First-principles data

- sodium ferrite (C2/m, monoclinic): HSE06 maximum local spin moment 4.053 μB; vs experiment: NaFeO2 (β, Pna21): ordered moment = 4.2 μB (for Fe, 290 K)
- rhombohedral iron trifluoride: PBEsol lattice constant a 5.174 Å, cell parameter along the c axis 13.42 Å, density ρ 3.613 g/cm^3, average nearest-neighbor distance 1.934 Å; vs experiment: a = 5.2, c = 13.323 Å (D0_12), density = 3.5 g/cm³
- Zn3As2O8 (C2/c, monoclinic), constrained to the Zn3P2O8 lattice: vdW-DF2 electron band mass 0.34 m_0
- TiSiC2 (Ima2, orthorhombic): PBE (remark: doubtful: it includes the strain energy of another functional's geometry) energy relative to the ordered R3m structure 27.98 meV/atom
- Ta3ZrSi2 (Pmc2_1, orthorhombic), (001)-plane biaxial strain: +3%, cell clamped out of plane: PET-MAD-S 1.6 (machine-learned potential) energy relative to the unstrained structure 33.97 meV/atom, mean in-plane normal stress in the tension-positive convention 10.32 GPa
- SnSi7 (Cm, monoclinic), ε_[100] = +1.5%, uniaxial: r2SCAN longest Sn bond length in the first coordination shell 2.565 Å, average strain perpendicular to the loading direction -0.329 %
- WGeSi (Pmc2_1, orthorhombic): PBEsol electronic DOS in a window of about ±0.4 eV centered on the Fermi energy 0.121 states/eV per atom
- GaSc3N4 (P4/mmm, tetragonal), constrained to the Sc3InN4 lattice: PBEsol VRH shear modulus G 123.2 GPa, VRH Young's modulus 293.1 GPa, elastic stiffness constant C11 358.7 GPa, elastic stiffness constant C12 26.19 GPa, elastic stiffness constant C13 101.0 GPa
- Fe4Pt3Pd (Cmmm), +0.5% biaxial strain in the (010) plane: PBE volume 14.0 Å3/atom
- antimony(III) bromide (P6_3, hexagonal): PBEsol density ρ 4.413 g/cm^3, average nearest-neighbor distance 2.591 Å, lattice constant a 7.020 Å, cell parameter along the c axis 6.373 Å, avg. NN distance at the Br site (2 neighbors) 2.895 Å; vs experiment: SbBr3 (phase not stated): density = 4.35 g/cm³ (298 K)
- wurtzite cuprous chloride (P6_3mc, hexagonal): PBEsol volume 18.7 Å3/atom; vs experiment: volume = 21.25 Å³/atom (diffraction)
- B2NP (R3m), +1% biaxial strain in the (0001) plane: PBE (remark: without LO-TO splitting) maximum zone-center phonon frequency (no LO-TO splitting) 964 cm^-1
- Cu2S (P43212): PBE0 computed band gap 2.42 eV; vs experiment: Cu2S (γ): band gap = 1.26 eV (80 K, indirect, converted from CdS, transmission and reflection)
- stannite SnCdCu2Te4, +2.4% equibiaxial strain in (001): PBEsol volume 29.8 Å3/atom
- Pb6S5Se (C2/m, monoclinic), P = 1 GPa: r2SCAN longest Pb bond length in the first coordination shell 3.036 Å, change in cell volume -1.685 %
- dicobalt phosphide (Fm-3m, cubic): MACE-MPA-0 (machine-learned potential) formation energy from the elements -0.56 eV per atom; vs experiment: Co2P (Pnma): formation enthalpy = -46.9 kcal/mol (298 K)
- Sn3Si5 (Pm, monoclinic): GFN1-xTB (tight binding) (remark: without LO-TO splitting) maximum zone-center phonon frequency (no LO-TO splitting) 493 cm^-1
- HfSiTe (P4/nmm), +3% uniaxial strain along [110]: LDA (remark: doubtful) electronic DOS in a window of about ±0.2 eV centered on the Fermi energy 0.133 states/eV per atom
- NbTaAsP (Imm2, orthorhombic), -2.4% equibiaxial strain in (100): r2SCAN (remark: doubtful: the k-mesh, or the interpolation on it, may be too coarse) electronic DOS in a window of about ±0.2 eV centered on the Fermi energy 0.125 states/eV per atom
- Sn3ZrS8 (R-3m, rhombohedral): PET-OMAD-S (machine-learned potential) elastic stiffness constant C44 23.62 GPa
- Pd3HgC (Pm-3m): MACE-MPA-0 (machine-learned potential) lowest zone-center optical phonon frequency (negative if imaginary) -101.0 cm^-1
- ZrHfSe4, freestanding sheet, +3% uniaxial strain along the shortest lattice vector, other dimensions fixed: LDA electron affinity (EA) 5.35 eV
- copper (Fm-3m, cubic): rSCAN electronic DOS in a window of about ±0.2 eV centered on the Fermi energy 0.280 states/eV per atom, average vF 11.61 10⁵ m/s
- InSc2Y2N5 (I4mm, tetragonal), +2% equibiaxial strain in (001): HSE06 computed band gap 1.33 eV
- Al2InP2As (Imm2, orthorhombic): PET-OMAD-S (machine-learned potential) formation energy from the elements -0.40 eV per atom
- Ni2SO (P4/mmm): PBEsol (remark: doubtful) volume 10.7 Å3/atom
- titania (Pnma, orthorhombic), strained +1.5% in shear between [100] and [001]: GFN1-xTB (tight binding) (remark: doubtful: it relaxed to a cell whose proportions differ from the given one's by over 8%) lowest zone-center optical phonon frequency (negative if imaginary) 16.71 cm^-1
- rhombohedral perovskite lanthanum aluminum oxide, +2% equibiaxial strain in (0001): LDA lattice constant a 5.415 Å, cell parameter along the c axis 12.83 Å, density ρ 6.542 g/cm^3, average nearest-neighbor distance 2.023 Å, shortest bond length from O to its first coordination sphere 1.907 Å, longest O bond length in the first coordination shell 1.907 Å; vs experiment: unstrained LaAlO3 (perovskite, R-3c): density = 6.532 g/cm³ (from unit-cell volume); unstrained LaAlO3 (pseudocubic perovskite, R-3c): a = 3.792 Å (single crystal, pseudocubic cell)
- barium calcium tungsten oxide (I4/m, tetragonal), (110)-plane biaxial strain: +2.4%, cell clamped out of plane: PBE energy relative to the unstrained structure 14.44 meV/atom, mean in-plane normal stress in the tension-positive convention 5.941 GPa
- Ga2SbAs3 (Imm2, orthorhombic), constrained to the Ga2AlAs3 lattice: PBE electronic DOS in a window of about ±0.2 eV centered on the Fermi energy 0.365 states/eV per atom
- Ti2SSe3 (P3m1, trigonal): optB88-vdW bulk modulus K 40 GPa
- MgCr3O7 (R-3): PBE+U lattice constant a 7.738 Å, cell parameter along the c axis 14.69 Å